Computed values

- monoclinic Ta$_2$W$_2$CN in P2/m: DFT-r2SCAN volume 13.0 Å³ per atom
- rhombohedral CdSn$_3$S$_2$Se$_2$ in R$\bar{3}$m: SCAN (remark: doubtful: so small a gap may close between the k-points) calculated band gap 0.07 eV
- rhombohedral LiCo$_3$Fe$_3$Ge$_4$ in R3m, under biaxial strain of +0.5% in the (11$\bar{2}$0) plane: DFT-PBE volume 12.7 Å³ per atom
- tetragonal La$_2$NiTiO$_6$ in P4/mmm: DFT-PBEsol net moment 0.01 μB per atom
- hexagonal Fe$_2$Re in P6$_3$/mmc: DFT-PBE calculated band gap 0.00 eV
- cubic MnPtGa in F$\bar{4}$3m: DFT-PBEsol (remark: not the ground state) volume 17.1 Å³ per atom [measured: MnPtGa (P63/mmc): volume 15.08 Å³/atom (diffraction)]
- ZrSnS4, sheet: DFT-HSE06 ionization potential 7.24 eV
- orthorhombic ScBa$_2$TaO$_6$ in Amm2: DFT-PBEsol calculated band gap 1.25 eV [measured: ScBa2TaO6 (Fm-3m): band gap 4.66 eV (powder, diffuse reflectance)]
- trigonal InAlPSb in P3m1: DFT (LDA) energy of formation -0.16 eV per atom
- tetragonal InNiSb$_2$ in P$\bar{4}$m2: DFT-PBEsol volume 27.4 Å³ per atom
- trigonal Mg$_3$Zn$_3$S$_5$Se in P3m1, -2.25% strain along [11$\bar{2}$0], no Poisson relaxation: DFT-r2SCAN mean distance to the nearest neighbour 2.370 Å, shortest distance from S to its first shell of neighbours 2.319 Å, longest distance from S to its first shell of neighbours 2.438 Å
- trigonal ScInAl$_2$As$_4$ in P3m1: DFT-HSE06 calculated band gap 1.28 eV